At the r2SCAN+rVV10 level, Ac1 O6 Sc1 Te1 (11-20) (No. 149) (5.4 Å thin film) shows a calculated band-gap energy of 2.8 eV.
At the PBEsol level, Bi1 Br1 Ca1 S2 (No. 12) shows a ΔH_f of -1.3 eV per atom.
At the r2SCAN level, a neutral titanium antisite on the tellurium site (Ti_{Te}) in Na2 O6 Te1 Ti1 (No. 148) (supercell size: 40 atoms) (remark: doubtful) shows a maximum host-atom displacement of 0.311 angstrom.
According to rMS-RPBEl, a neutral zirconium antisite on the tantalum site (Zr_{Ta}) (site 3 of 5) in C8 Ta5 Zr3 (No. 8) (supercell size: 48 atoms) has an electronic DOS in a window of about ±0.4 eV centered on the Fermi energy of 0.264 states/eV per atom.
According to PBEsol, B1 Br3 Cl2 Sc4 (010) (No. 12) (3.6 Å thin film) has an E_surf of 0.8 J/m2.
Experiment gives GdIn (P4/mmm) a volume of 26.70 Å³/atom (diffraction). At the r2SCAN level, GdIn (R-3m) shows a mean atomic volume of 27 Å3/atom.
According to DD-r2SCANH, oxygen-site phosphorus (P_{O}) in LiNbO3-type ZnGeO3 (No. 161) (site fraction 1/24) has a calculated largest energy gap near the Fermi level of 3.012 eV, a calculated HOMO-LUMO gap of 3.012 eV, a net spin magnetic moment per cell of 1 Bohr magnetons and a largest atomic spin magnetic moment of 0.415 Bohr magnetons.
According to PBEsol, Co4 Ni1 Pd2 (11-20) (No. 160) (6.4 Å thin film) has a mean distance to the closest neighbouring atom of 2.379 angstrom, a film thickness t from the outermost nuclear positions of 5.533 angstrom and a shortest nearest-neighbor distance of 2.276 angstrom.
According to r2SCAN+D3(BJ), Nb substituting for V (next to 1 S and 5 Se) in Mo2V2S5Se3 (Pm) (1 in 4) has a unit-cell parameter a of 5.620 angstrom, a b of 3.238 angstrom, a c of 12.31 angstrom, an average bond length at the dopant site (6 nearest neighbors) of 2.527 angstrom and a relative change in mean atomic volume of 1.693 %.
According to HSE06, a neutral O vacancy (site 2 of 4) in ZnAl4O7 (C2/c) (48-atom cell) has an average outward breathing displacement of the defect's nearest neighbours of -0.145 angstrom and a maximum host-atom displacement of 0.175 angstrom.
At the r2SCAN+SOC level, Cl6 Cs2 Mn1 Tl1 (110) (No. 225) (7.5 Å thin film) shows an E_surf of 0.2 J/m2.
According to HISS, Sb1 Ta5 (No. 10) has an electronic DOS in a window of about ±0.4 eV centered on the Fermi energy of 0.460 states/eV per atom.
At the PBEsol level, Hf1 O5 Y2 (No. 63) shows a calculated band-gap energy of 4.3 eV.
At the MACE-MPA-0 (machine-learned potential) level, ordered GaP0.5Sb0.5 (No. 26) shows a Debye temperature (elastic) of 310.2 K.
According to r2SCAN+D3(BJ), Ge2 Nb3 (100) (No. 127) (6.8 Å thin film) has an E_vac − E_F of 4.3 eV.
At the r2SCAN+rVV10 level, Ti3Ta2NbGe4 (Amm2) shows an electronic DOS in a window of about ±0.4 eV centered on the Fermi energy of 0.367 states/eV per atom.